Simulation summary

- berthierite (FeSb2S4): optB86b-vdW unit-cell parameter a 11.179 angstrom, unit-cell parameter b 3.626 angstrom, c lattice constant 13.565 angstrom [measured: a = 11.385, b = 3.765, c = 14.147 Å (orthorhombic berthierite, Pnma setting, powder XRD, on the paper's own axes)]
- rock-salt BaTe: vdW-DF3-opt2 unit-cell parameter a 6.982 angstrom [measured: a = 7 Å (cF8)]
- ZnTm2BaO5 (space group Pnma): hybrid DFT (HSE06) unit-cell parameter a 12.164 angstrom, unit-cell parameter b 5.635 angstrom, c lattice constant 6.987 angstrom [measured: a = 12.258, b = 5.684, c = 7.01 Å (diffraction, on the paper's own axes)]
- strontianite (SrCO3): r2SCAN+D3 unit-cell parameter a 5.944 angstrom, unit-cell parameter b 5.102 angstrom, c lattice constant 8.404 angstrom [measured: a = 5.11 Å (oP20, on the paper's own axes)]
- zircon-type ScPO4: optB86b-vdW unit-cell parameter a 6.598 angstrom, c lattice constant 5.814 angstrom [measured: a = 6.578, c = 5.79 Å (tetragonal)]
- Pt2Ho (space group Fd-3m): revTPSS unit-cell parameter a 7.577 angstrom [measured: a = 7.586 Å (diffraction)]
- B2 RuZr (space group Pm-3m): HSE06+D3 unit-cell parameter a 3.205 angstrom [measured: a = 3.25 Å (CsCl type)]
- chalcopyrite ZnSiP2 (space group I-42d): revTPSS unit-cell parameter a 5.381 angstrom, c lattice constant 10.454 angstrom [measured: a = 5.407, c = 10.451 Å (tetragonal)]
- Ti3SiC2 (space group P63/mmc): r2SCAN0 unit-cell parameter a 3.046 angstrom, c lattice constant 17.549 angstrom [measured: a = 3.074, c = 17.68 Å (diffraction)]
- xenotime ErPO4: DFT (r2SCAN) unit-cell parameter a 6.835 angstrom, c lattice constant 5.971 angstrom [measured: a = 6.851, c = 5.997 Å (diffraction)]
- Th2Se5 (space group Pbcn): PBE0 unit-cell parameter a 7.993 angstrom, unit-cell parameter b 10.670 angstrom, c lattice constant 8.018 angstrom [measured: a = 7.922, b = 10.716, c = 7.938 Å (diffraction, on the paper's own axes)]
- scheelite-type MoSrO4 (space group I41/a): DFT (PBE) unit-cell parameter a 5.464 angstrom, c lattice constant 12.190 angstrom [measured: a = 5.39, c = 12.02 Å (tetragonal)]
- Sn2LiAs2 (space group R-3m): AM05 unit-cell parameter a 3.982 angstrom, c lattice constant 25.160 angstrom
- CsIO3 (space group R3m): AM05 unit-cell parameter a 6.649 angstrom, c lattice constant 8.260 angstrom [measured: a = 6.605 Å]
- Cs2CuNbSe4 (space group Fddd): HSE06+D3 unit-cell parameter a 5.747 angstrom, unit-cell parameter b 14.174 angstrom, c lattice constant 24.649 angstrom [measured: a = 5.804, b = 14.486, c = 25.418 Å (293 K, diffraction, on the paper's own axes)]
- AlPrO3 (space group R-3c): HSE06+D3 unit-cell parameter a 5.297 angstrom, c lattice constant 12.852 angstrom [measured: a = 5.35, c = 13.047 Å (diffraction)]
- Pd2LaAs2 (space group I4/mmm): vdW-DF-cx unit-cell parameter a 4.295 angstrom, c lattice constant 10.348 angstrom
- ZnGdCsTe3 (space group Cmcm): r2SCANh unit-cell parameter a 4.461 angstrom, unit-cell parameter b 17.017 angstrom, c lattice constant 11.830 angstrom [measured: a = 4.416, b = 16.715, c = 11.699 Å (153 K, diffraction, on the paper's own axes)]
- RbCu2VS4 (space group Ama2): B3LYP unit-cell parameter a 7.734 angstrom, unit-cell parameter b 18.955 angstrom, c lattice constant 5.540 angstrom [measured: a = 7.382, b = 18.187, c = 5.413 Å (293 K, diffraction, on the paper's own axes)]
- SnIrZr (space group P-62c): OFR2 unit-cell parameter a 7.314 angstrom, c lattice constant 7.364 angstrom [measured: a = 7.321, c = 7.322 Å (single crystal, single-crystal X-ray diffraction)]
- K3B6O10Cl (space group R3m): vdW-DF-cx unit-cell parameter a 10.113 angstrom, c lattice constant 8.836 angstrom [measured: a = 10.075, c = 8.864 Å (296 K, diffraction)]
- MnP-type PdGe (space group Pnma): BLYP unit-cell parameter a 5.994 angstrom, unit-cell parameter b 3.682 angstrom, c lattice constant 6.481 angstrom [measured: a = 5.8, b = 3.5 Å (powder, X-ray diffraction, on the paper's own axes)]
- cubic Na2S: rev-vdW-DF2 unit-cell parameter a 6.525 angstrom [measured: a = 6.526 Å (antifluorite)]
- paramelaconite (Cu4O3): DFT (PBE) unit-cell parameter a 5.926 angstrom, c lattice constant 9.870 angstrom [measured: a = 5.837, c = 9.932 Å (paramelaconite)]
- Ni2YB2C (space group I4/mmm): BEEF-vdW unit-cell parameter a 3.556 angstrom, c lattice constant 10.427 angstrom [measured: a = 3.526 Å (298 K)]
- chalcopyrite CuGaTe2 (space group I-42d): rVV10 unit-cell parameter a 6.132 angstrom, c lattice constant 12.254 angstrom [measured: a = 6.019, c = 11.931 Å (polycrystal, 99% dense, powder XRD)]
- Au3Ho (space group Pmmn): revPBE+D3 unit-cell parameter a 4.940 angstrom, unit-cell parameter b 5.997 angstrom, c lattice constant 5.088 angstrom [measured: a = 4.966, b = 6.06, c = 5.086 Å (diffraction, on the paper's own axes)]
- Ni3Ti-type Pd3Hf: DFT (PBE) unit-cell parameter a 5.668 angstrom, c lattice constant 9.303 angstrom [measured: a = 5.606, c = 9.211 Å (TiNi3 type)]
- ZrRb2F6 (space group P-3m1): rev-vdW-DF2 unit-cell parameter a 6.134 angstrom, c lattice constant 4.790 angstrom [measured: a = 6.16, c = 4.82 Å (diffraction)]
- ZnSb2O6 (space group P42/mnm): r2SCAN+rVV10 unit-cell parameter a 4.666 angstrom, c lattice constant 9.285 angstrom [measured: a = 4.66, c = 9.24 Å (tetragonal)]
- B2 AlSc (space group Pm-3m): r2SCANh unit-cell parameter a 3.365 angstrom [measured: a = 3.45 Å (CsCl type, 298 K)]
- 1:2 ordered perovskite Ta2MgBa3O9: RPBE unit-cell parameter a 5.881 angstrom, c lattice constant 7.224 angstrom [measured: a = 5.773, c = 7.094 Å (hexagonal perovskite, B-site ordered, ceramic, powder XRD)]